Ca2SrTi2O7 (space group I4/mmm) / MACE-MPA-0 (machine-learned potential) (remark: without LO-TO splitting) / highest Γ-point phonon frequency: 689 1/cm
tetragonal Ga4PAs2Sb (space group I-4, no. 82) / DFT (r2SCAN) (remark: without LO-TO splitting) / highest Γ-point phonon frequency: 339 1/cm
NbRh2Pt (space group P4/mmm) / PET-MAD-S 1.6 (machine-learned potential) (remark: without LO-TO splitting) / highest Γ-point phonon frequency: 209 1/cm
tetragonal HgNaCsO2 (space group I4mm, no. 107) / SevenNet-l3i5+D3(BJ) (machine-learned potential) (remark: without LO-TO splitting) / highest Γ-point phonon frequency: 628 1/cm
trigonal Al3Ga5N7As (space group P3m1, no. 156) / MACE-MPA-0 (machine-learned potential) (remark: without LO-TO splitting) / highest Γ-point phonon frequency: 753 1/cm
LaCd (space group Cmcm) / hybrid DFT (HSE06) (remark: without LO-TO splitting) / highest Γ-point phonon frequency: 135 1/cm
tetragonal HgLiAgSiS4 (space group I-4, no. 82) / Hartree-Fock+SOC (remark: without LO-TO splitting) / highest Γ-point phonon frequency: 540 1/cm
tetragonal Zr2Si3C4Ge (space group I-4m2, no. 119) / DFT (r2SCAN) (remark: without LO-TO splitting) / highest Γ-point phonon frequency: 704 1/cm
AlMo2TiC2 MAX phase / DFT (PBEsol) (remark: without LO-TO splitting) / highest Γ-point phonon frequency: 727 1/cm [measured: highest zone-centre phonon = 704.2 cm⁻¹ (powder, Raman)]
orthorhombic Cu4TiAgPt4 (space group Pmmm, no. 47), -1.5% biaxial strain in the (100) plane / DFT (r2SCAN) (remark: without LO-TO splitting) / highest Γ-point phonon frequency: 265 1/cm
tetragonal MgSrO2 (space group P4/nmm, no. 129), on the lattice of BaMgO2 / DFT (PBEsol) (remark: without LO-TO splitting) / highest Γ-point phonon frequency: 541 1/cm
TiCuAl6 (space group P4/mmm) / hybrid DFT (HSE06) (remark: without LO-TO splitting) / highest Γ-point phonon frequency: 332 1/cm
rhombohedral Cd5STe4 (space group R3m, no. 160), +1.6% uniaxial strain along [1-100] / hybrid DFT (HSE06) (remark: without LO-TO splitting) / highest Γ-point phonon frequency: 268 1/cm
tetragonal V2YLaO8 (space group I-4, no. 82), -1% biaxial strain in the (100) plane / DFT (r2SCAN) (remark: without LO-TO splitting) / highest Γ-point phonon frequency: 853 1/cm
tetragonal RhVZr2 (space group P4/mmm, no. 123), on the lattice of Ta2VRh / DFT (r2SCAN) (remark: without LO-TO splitting) / highest Γ-point phonon frequency: 274 1/cm
cubic AuPtCaSr (space group F-43m, no. 216) / DFT (PBEsol) (remark: without LO-TO splitting) / highest Γ-point phonon frequency: 181 1/cm
triclinic AuIn2AlO6 (space group P-1, no. 2) / MACE-MPA-0 (machine-learned potential) (remark: without LO-TO splitting) / highest Γ-point phonon frequency: 629 1/cm
Z-phase CrTaN (space group P4/nmm, no. 129) / DFT (PBEsol) (remark: without LO-TO splitting) / highest Γ-point phonon frequency: 592 1/cm
Ba3Se2Te (space group P-3m1) / PET-OMAD-S (machine-learned potential) (remark: without LO-TO splitting) / highest Γ-point phonon frequency: 143 1/cm
trigonal Ga3In3N5As (space group P3m1, no. 156) / DFT (PBEsol) (remark: without LO-TO splitting) / highest Γ-point phonon frequency: 697 1/cm
cubic SnTi3 (space group Pm-3m, no. 221), +0.8% biaxial strain in the (001) plane / PET-OMat-S (machine-learned potential) (remark: without LO-TO splitting) / highest Γ-point phonon frequency: 244 1/cm
tetragonal SnPb4Te5 (space group I4/mmm, no. 139) / GFN1-xTB (tight binding) (remark: without LO-TO splitting) / highest Γ-point phonon frequency: 184 1/cm
Ga2AlNP2 (space group I-4m2) / DFT (PBEsol) (remark: without LO-TO splitting) / highest Γ-point phonon frequency: 513 1/cm
MoRu3Si2 (space group P4/mmm) / PET-OMAD-S (machine-learned potential) (remark: without LO-TO splitting) / highest Γ-point phonon frequency: 417 1/cm
monoclinic Ga3InSbAs3 (space group Pm, no. 6) / DFT (r2SCAN) (remark: without LO-TO splitting) / highest Γ-point phonon frequency: 248 1/cm
orthorhombic CdAuCsTe2 (space group Cmme, no. 67) / SevenNet-0 (machine-learned potential) (remark: without LO-TO splitting) / highest Γ-point phonon frequency: 163 1/cm
rhombohedral AuLaO3 (space group R-3c, no. 167) / DFT (r2SCAN) (remark: without LO-TO splitting) / highest Γ-point phonon frequency: 535 1/cm
TiOsGa2 (space group F-43m) / SevenNet-l3i5 (machine-learned potential) (remark: without LO-TO splitting) / highest Γ-point phonon frequency: 228 1/cm
tetragonal CuPtHfSi2 (space group I-4m2, no. 119) / MACE-MPA-0 (machine-learned potential) (remark: without LO-TO splitting) / highest Γ-point phonon frequency: 514 1/cm
MgCuAl (space group Imma) / vdW-DF2 (remark: without LO-TO splitting) / highest Γ-point phonon frequency: 396 1/cm
tetragonal CaCs2I4 (space group I4/mmm, no. 139), +0.8% biaxial strain in the (001) plane / DFT (PBEsol) (remark: without LO-TO splitting) / highest Γ-point phonon frequency: 183 1/cm
tetragonal Si7C (space group I-42m, no. 121), at 10 GPa / DFT (PBEsol) (remark: without LO-TO splitting) / highest Γ-point phonon frequency: 777 1/cm